Experimentally, AlN (P63mc) has a band gap of 6.1 eV. When wurtzite AlN (P6_3mc) is calculated with PBE+D3(BJ), the theoretical Eg^dir is 4.134 eV.
When unstrained WS2 (3R, R3m) is measured, the smallest direct gap is 2.06 eV (77 K, A exciton transition energy, exciton binding not added). We ran optB88-vdW on 3R-WS2 (R3m) (+2% biaxial strain in the (10-10) plane) and found that its theoretical Eg^dir is 1.744 eV.
We ran PBE+D3(BJ) on ZnSnO2 (P4mm) (3 GPa) and found that its theoretical Eg^dir is 0.987 eV.
We ran DFT (r2SCAN) on Li8SiGeO8 (Amm2) (-0.5% uniaxial strain parallel to [010]) and found that its theoretical Eg^dir is 5.156 eV.
Measurements on InS (orthorhombic, Pnnm) find a smallest direct gap of 2.58 eV (single crystal, 10 K, optical absorption). We ran PBE+D3(BJ) on InS (P-6m2) and found that its theoretical Eg^dir is 0.724 eV.
When WCrO6 (Pm) is calculated with r²SCAN+rVV10, the theoretical Eg^dir is 2.796 eV.
We ran PBE0 on Zn2HgCdSe4 (P3m1) (+2% isotropic strain within the (0001) plane) and found that its theoretical Eg^dir is 1.545 eV.
When ZrLi4S3O (Cmc2_1) (+1.6% uniaxial strain parallel to [100]) is calculated with HSE06@PBE, the theoretical Eg^dir is 3.823 eV.
When a sheet of MoS2 is calculated with SCAN, the theoretical Eg^dir is 1.789 eV.
We ran GW (G0W0 from PBEsol) on Mg4ZrN4 (P-43m) and found that its theoretical Eg^dir is 3.713 eV.
In experiments on GaP (F-43m), the smallest direct gap is 2.78 eV (E0 end point of the alloy series). When zinc blende GaP (F-43m) is calculated with GW (G0W0 from PBE), the theoretical Eg^dir is 2.315 eV.
When AlGa5P6 (C222) (+1.2% isotropic strain within the (001) plane) is calculated with HSE06@PBE, the theoretical Eg^dir is 2.141 eV.
We ran PBE0 on AlIn2Sb3 (P3m1) (+1% uniaxial strain parallel to [11-20]) and found that its theoretical Eg^dir is 1.692 eV.
When YSi2NbO8 (I-4m2) is calculated with HSE06@PBE, the theoretical Eg^dir is 5.003 eV.
We ran DFT (r2SCAN) on cubic PbTiO3 (Pm-3m) (started as Pmmm) and found that its theoretical Eg^dir is 1.946 eV.
We ran PBE+D3(BJ) on CdI2-type HfS2 and found that its theoretical Eg^dir is 1.795 eV.
As measured, unstrained SrCl2 (Fm-3m) has a band gap of 7.5 eV (Cl K and L2). We ran PBE0@PBE on fluorite SrCl2 (Fm-3m) (on the lattice of BaCl2) and found that its theoretical Eg^dir is 7.206 eV.
When Bi2Te2S (R-3m) is measured, the band gap is 0.22 eV (polycrystal, from the Seebeck coefficient against temperature). We ran PBE+D3(BJ) on Bi2Te2S (R-3m) (remark: doubtful: the gap is so narrow that the bands may be crossed or inverted) and found that its theoretical Eg^dir is 0.102 eV.
We ran DFT (LDA) on MoSSe (Cm) (0.5 GPa) and found that its theoretical Eg^dir is 1.195 eV.
When SnSeS (P1) is calculated with DFT (LDA), the theoretical Eg^dir is 0.858 eV.
We ran hybrid DFT (HSE06) on half-Heusler BiNiLu (-1% isotropic strain within the (001) plane) (remark: doubtful: the run may have ended in a false, metastable or unconverged electronic or spin state) and found that its theoretical Eg^dir is 1.084 eV.
In experiments on SiC (cubic, F-43m), the smallest direct gap is 6.0 eV (300 K). When 6H-SiC (P6_3mc) (initial space group P63mc) is calculated with DFT (PBEsol), the theoretical Eg^dir is 3.018 eV.
When a two-dimensional structure of Sb2SeTe2 (under an in-plane biaxial strain of -1%) is calculated with DFT (PBE) (remark: doubtful), the theoretical Eg^dir is 0.996 eV.
When Zr2Ca3O7 (I4/mmm) (lattice parameters set to Sr3Zr2O7 values) is calculated with DFT (PBE), the theoretical Eg^dir is 3.580 eV.